{"compound": "Ba2AgSbO6", "space_group": "I4/m", "system": "+2.4% uniaxial strain along [001], other dimensions held", "method": "DFT (PBEsol)", "calculated Eg [eV]": 0.90}
{"compound": "InRhF6", "space_group": "R-3", "method": "PET-MAD-S 1.6 (machine-learned potential)", "elastic modulus C44 [GPa]": 45.70, "Hill-averaged Poisson ratio": 0.249, "longitudinal acoustic velocity (polycrystalline average) [km/s]": 3.911, "vt (polycrystal) [km/s]": 2.261, "Debye temperature derived from elastic moduli [K]": 318.9}
{"compound": "Ca3GeO5", "space_group": "I4/mcm", "method": "DFT (r2SCAN)", "effective mass of electrons [m_e]": 0.44}
{"compound": "LiLa2AuO2Te2", "space_group": "P-4m2", "method": "MACE-MPA-0+D3(BJ) (machine-learned potential)", "softest optical mode frequency at q = 0 (negative if unstable) [cm⁻¹]": 35.03}
{"compound": "Fe5Co2Ni", "space_group": "Cmm2", "system": "uniaxial strain ∥ [100]: +2%", "method": "DFT (r2SCAN)", "density of states within about 0.2 eV of the Fermi energy [states/eV per atom]": 0.652, "spin polarization near the Fermi level [%]": -59.83, "maximum local spin moment [Bohr magnetons]": 2.737}
{"compound": "Co2PdSiO4", "space_group": "Fmm2", "system": "+3% (001) biaxial strain", "method": "hybrid DFT (HSE06)", "maximum local spin moment [Bohr magnetons]": 2.648}
{"compound": "W2CoNiSi2", "space_group": "R-3m", "method": "HSE03", "average volume per atom [Å^3/atom]": 14.5}
{"compound": "C4H8N2O3", "space_group": "P21", "system": "at 3 GPa", "method": "evGW@r²SCAN", "calculated Eg [eV]": 8.22, "expt.": "C4H8N2O3 (P21) at ambient pressure: optical gap = 4.95 eV (powder, 300 K, optical absorption onset)"}
{"compound": "TiS", "space_group": "P-6m2", "system": "+2.4% biaxial strain in the (11-20) plane, other dimensions held", "method": "r²SCAN+rVV10", "density of states within about 0.2 eV of the Fermi energy [states/eV per atom]": 0.166, "Fermi velocity averaged over the Fermi surface [10⁵ m/s]": 2.319}
{"compound": "La4NiPt3Sn2", "space_group": "Cm", "system": "(010) biaxial strain, ε∥ = +2%, ε⊥ = 0", "method": "r²SCAN+rVV10", "calculated Eg [eV]": 0.00}
{"compound": "Hf2CoNiSi2Ge2", "space_group": "Pm", "system": "ordered, space group Pm, 75% unlike pairs", "method": "DFT (r2SCAN)", "density of states within about 0.4 eV of the Fermi energy [states/eV per atom]": 0.386}
{"compound": "NaLiSc2S4", "space_group": "P3m1", "system": "(0001) biaxial strain, ε∥ = -4.5%, ε⊥ = 0", "method": "PET-OMAD-S (machine-learned potential)", "elastic strain energy [meV/atom]": 39.36, "average in-plane stress (tensile positive) [GPa]": -8.188}
{"compound": "AgIrS2", "space_group": "P-3m1", "method": "DFT (PBEsol)", "remark": "doubtful", "average electronic part of the relative permittivity": 21.94, "directionally averaged long-wavelength refractive index": 4.684}
{"compound": "La6YSe8", "space_group": "Fm-3m", "method": "hybrid DFT (HSE06)", "Hill-averaged Poisson ratio": 0.265, "longitudinal acoustic velocity (polycrystalline average) [km/s]": 4.366, "vt (polycrystal) [km/s]": 2.469, "Debye temperature derived from elastic moduli [K]": 264.5}
{"compound": "CsScS2", "space_group": "P63/mmc", "method": "MACE-MPA-0 (machine-learned potential)", "average volume per atom [Å^3/atom]": 26.2}
{"compound": "InS (indium monosulfide)", "system": "two-dimensional (2D) nanosheet", "method": "DFT (r2SCAN)", "CBM depth below vacuum [eV]": 4.37}
{"compound": "K2NiF4-type calcium orthogermanate", "system": "-0.75% (100) biaxial strain", "method": "DFT (LDA)", "direction-averaged hole mass mh (harmonic mean) [m_e]": 1.217}
{"compound": "paraelectric thiourea (CH4N2S)", "method": "mBJ", "direction-averaged hole mass mh (harmonic mean) [m_e]": 1.789}
{"compound": "Co10Au2In3Bi", "space_group": "Pmmm", "method": "MACE-MPA-0 (machine-learned potential)", "compression modulus [GPa]": 146}
{"compound": "UNCl (uranium nitride chloride)", "space_group": "P4/nmm", "method": "OFR2", "remark": "doubtful", "density of states within about 0.2 eV of the Fermi energy [states/eV per atom]": 1.000, "spin polarization near the Fermi level [%]": 99.99}
{"compound": "ReMn2Ga", "space_group": "Fm-3m", "method": "AM05", "remark": "doubtful: the average over energy may be far from the value at the Fermi level itself, and can even change the other way", "density of states within about 0.2 eV of the Fermi energy [states/eV per atom]": 0.671}
{"compound": "SnGe6Se3Te4", "space_group": "R3m", "system": "-0.75% biaxial strain in the (0001) plane", "method": "r²SCAN+rVV10", "elastic strain energy [meV/atom]": 0.860, "average in-plane stress (tensile positive) [GPa]": -0.703}
{"compound": "Rb2I3BrF2", "space_group": "I4mm", "method": "hybrid DFT (HSE06)", "average volume per atom [Å^3/atom]": 35.7}
{"compound": "Mg2ZnSe2Te", "space_group": "Cmc21", "method": "PBE0", "calculated lowest direct bandgap [eV]": 3.740}